First-principles data

| Compound | Symmetry | Method | Calculated band gap [eV] | experiment |
|---|---|---|---|---|
| Mg5CsH11 | P-42_1m | r2SCAN+rVV10 | 3.11 | - |
| Be4MgSe2S3 | C2 | r2SCAN+rVV10 | 3.35 | - |
| OsMg15Br6Cl26 | C2/m | HSE06 | 3.75 | - |
| VRuO2F6 | C2 | r2SCAN+rVV10 | 0.81 | - |
| Cu5Bi5Pb4SrO10Se5 | P4/n | HSE06 | 0.89 | - |
| ScNaTe2 | R-3m | HSE06 | 1.41 | band gap 1.2 eV (powder, optical absorption) |
| Al3Ga3Cu2TeS9 | P1 | HSE06 | 2.89 | - |
| Hg10GeTcSe4S8 | P1 | r2SCAN+rVV10 | 0.00 | - |
| Zn3K2H8 | P2_1/c | DD-r2SCANH with spin-orbit coupling | 6.10 | - |
| Zr15O32Te | P1 | r2SCAN | 3.50 | - |
| AgCuZnSiTe4 | I-4 | HSE06 | 1.46 | - |
| rock-salt CaTe | Fm-3m | HSE06 | 2.33 | optical gap 4.1 eV |
| MgAl2SiP4 | I-42m | HSE06 | 2.18 | - |
| In6Mg6Li6Te17Se | P1 | HSE06 | 2.25 | - |
| Cu2BaO2 | I4_1/amd | HSE06 | 2.60 | - |
| Rh2Ge3Te3 | P1 | HSE06 | 0.35 | - |
| Mn6In2C3 | P42/m | r2SCAN | 0.00 | - |
| VHfO3 | R-3 | HSE06 | 3.26 | - |
| PbLa6O20P4 | P-1 | r2SCAN | 4.74 | - |
| KLi2Ba2F7 | I4/mmm | HSE06 | 8.10 | - |
| LiOH·H2O | Ima2 | HSE06 | 6.85 | - |
| SiAsS | P-1 | G0W0 with spin-orbit coupling | 2.38 | - |
| CuSr2Li3Si2O8 | P2 | HSE06 | 3.96 | - |
| CsAl3Sb2Te2 | R3m | HSE06+D3 | 0.00 | - |